Simulation summary

Calculations on a Ti substitutional on Ta (Ti<sub>Ta</sub>) (site 1 of 2) in NaLiTa<sub>2</sub>O<sub>6</sub> (space group R3) (1 of 8 replaced) with DFT-PBE yield a lattice parameter along the a axis of 5.391 Å, a c-axis length of 13.88 Å, a mean distance between the dopant and its 6 nearest neighbours of 1.990 Å and a ΔV<sub>atom</sub>/V<sub>atom</sub> of -0.318 %. With PBE0@PBE, we obtain for a neutral S-on-Pt antisite (S<sub>Pt</sub>) in SnPtS<sub>3</sub>Se (space group Ima2) (periodic cell with 24 atoms) a calculated maximum gap around the Fermi energy of 1.937 eV and a calculated E<sub>gap</sub> (HOMO-LUMO) of 1.937 eV. Calculations on B2 HfCo(110) surface (space group Pm-3m) (4.5 Å slab) with PW91 (remark: doubtful) yield a net spin moment of 0.00 μB per atom. With DFT-PBEsol, we obtain for a Pb substitutional on Ga (Pb<sub>Ga</sub>) in Ga<sub>2</sub>S<sub>2</sub>Te (space group I4<sub>1</sub>md) (1 of 12 replaced) a total magnetization of the cell of 1 Bohr magnetons and a highest spin moment of any atom of 0.192 Bohr magnetons. With DFT-r2SCAN, we obtain for a P substitutional on S (P<sub>S</sub>) (site 2 of 3) in ZrTiS<sub>3</sub>Se (space group P3m1) (1 of 12 replaced) (remark: doubtful: it includes the strain energy of another functional's geometry) a substitutional energy of 2.57 eV. Calculations on In<sub>2</sub>GaAlO<sub>4</sub> (space group P-3m1) with DFT-PBEsol yield a lattice parameter along the a axis of 2.947 Å and a c-axis length of 12.99 Å. Calculations on YPdAl (space group P31m) with DFT-r2SCAN yield a near-Fermi-level density of states (DOS, window half-width ≈ 0.4 eV) of 0.627 states/eV per atom. Calculations on ordered Ge<sub>0.25</sub>Sn<sub>0.75</sub>O<sub>2</sub> (space group P2/m) with DFT-PBEsol yield a formation energy of -1.71 eV atom⁻¹. Calculations on MoNiSi (space group F-43m) with PBE+rVV10L yield a net spin moment of 0.53 μB per atom. With DFT-PBE, we obtain for PbCdTe<sub>2</sub>(11-20) surface (space group R-3m) (4.4 Å slab) a calculated bandgap of 1.04 eV. Calculations on MoGe<sub>2</sub>(100) surface (space group Pnma) (12.6 Å slab) with optB86b-vdW (remark: doubtful: it includes the strain energy of another functional's geometry) yield a surface energy of 2.04 J/m^2. Calculations on the (11-20) surface of In3NAs2 (space group P3m1) (8.0 Å film) with DFT (LDA) yield an electron affinity χ of 4.68 eV. Calculations on the (11-20) surface of hexagonal diamond Si (space group P63/mmc) (3.8 Å film, hydrogen-capped) with DFT-PBEsol yield a γ (relative to bulk and molecular H<sub>2</sub>) of 0.188 J/m^2. Calculations on an Al substitutional on Ge (Al<sub>Ge</sub>) in CaGaGe (space group P6<sub>3</sub>/mmc) (1 of 12 replaced) with DFT-PBE yield a near-Fermi-level density of states (DOS, window half-width ≈ 0.4 eV) of 0.201 states/eV per atom. With DFT-PBE, we obtain for monoclinic LaTaO<sub>4</sub>(001) surface (11.5 Å slab) (remark: doubtful: it includes the strain energy of another functional's geometry) a surface energy of 0.82 J/m^2. With DFT-r2SCAN, we obtain for CsK<sub>3</sub>IBr<sub>3</sub> (space group Pm-3m) a lattice parameter along the a axis of 6.964 Å. With PET-OMat-S (machine-learned potential), we obtain for BiSbCl<sub>8</sub> (space group Immm) (remark: doubtful: it includes the strain energy of another functional's geometry) a formation energy of -0.89 eV atom⁻¹. Calculations on IrSbS (space group Pmn2<sub>1</sub>) with PET-OMAD-S (machine-learned potential) yield a formation energy of -0.48 eV atom⁻¹. With PBE+rVV10L+U, we obtain for In substituting for W in WMoSe3Te (space group P3m1) (1 in 4) (remark: doubtful) a total magnetization of the cell of 0.373 Bohr magnetons and a highest spin moment of any atom of 0.056 Bohr magnetons. With PBE+D3(BJ), we obtain for a Br substitutional on Se (Br<sub>Se</sub>) (site 3 of 3) in ordered WS<sub>0.5</sub>Se<sub>1.5</sub> (space group P3m1) (8.33% Br doping) a calculated maximum gap around the Fermi energy of 0.353 eV and a calculated E<sub>gap</sub> (HOMO-LUMO) of 0.000 eV. Calculations on a sheet of WMoO6 (space group Pm) (1 layer) with rVV10 yield an orientationally averaged effective hole mass (harmonic average) of 1.220 m_e. Calculations on beta-GaSe (with -0.8% equibiaxial strain applied parallel to (0001)) with DFT (LDA) yield a calculated maximum gap around the Fermi energy of 0.850 eV and a calculated E<sub>gap</sub> (HOMO-LUMO) of 0.850 eV. When unstrained GaSe (P63/mmc) is measured, the band gap is 2.0 eV. With PBE+D3(BJ), we obtain for Sn3PbO4 (space group I4mm) a formation energy of -1.32 eV atom⁻¹. With DFT-PBEsol, we obtain for an O substitutional on Cl (O<sub>Cl</sub>) in CsHClF (space group Ima2) (1 of 8 replaced) (remark: doubtful) a highest spin moment of any atom of 0.287 Bohr magnetons. With DFT-PBEsol, we obtain for PtPdGeSi(010) surface (space group Pmc2<sub>1</sub>) (18.3 Å slab) a near-Fermi-level density of states (DOS, window half-width ≈ 0.2 eV) of 0.345 states/eV per atom. Calculations on a neutral vacancy on the Al sublattice (V<sub>Al</sub>) (next to 2 As and 2 Sb) in Al<sub>5</sub>PSbAs<sub>3</sub> (space group P1) (periodic cell with 30 atoms) with DFT-PBEsol yield an average outward relaxation of the first-neighbor shell around the defect of -0.320 Å and a max. displacement of host atoms of 0.542 Å. Calculations on GaTa<sub>4</sub>Se<sub>8</sub>(001) surface (space group F-43m) (10.3 Å slab) with DFT-PBEsol yield a surface energy of 0.43 J/m^2. With LDA (VWN), we obtain for Ru(10-10) surface (7.0 Å slab) a near-Fermi-level density of states (DOS, window half-width ≈ 0.2 eV) of 1.415 states/eV per atom. With DFT-r2SCAN, we obtain for a 2D form of W<sub>2</sub>MoTeS<sub>3</sub>Se<sub>2</sub> (remark: doubtful) an electron affinity χ of 3.61 eV. With MS2, we obtain for Sr<sub>4</sub>Nb<sub>2</sub>TiPbO<sub>12</sub> (space group P4/mmm) a near-Fermi-level density of states (DOS, window half-width ≈ 0.4 eV) of 0.135 states/eV per atom. Calculations on the neutral C interstitial (C<sub>i</sub>) in Cu (periodic cell with 27 atoms) with DFT (LDA) yield a max. displacement of host atoms of 0.107 Å. Calculations on ordered In<sub>0.5</sub>Al<sub>0.5</sub>N(11-20) surface (space group P3m1) (8.3 Å slab) with PET-MAD-S 1.6 (machine-learned potential) yield a surface energy of 1.55 J/m^2.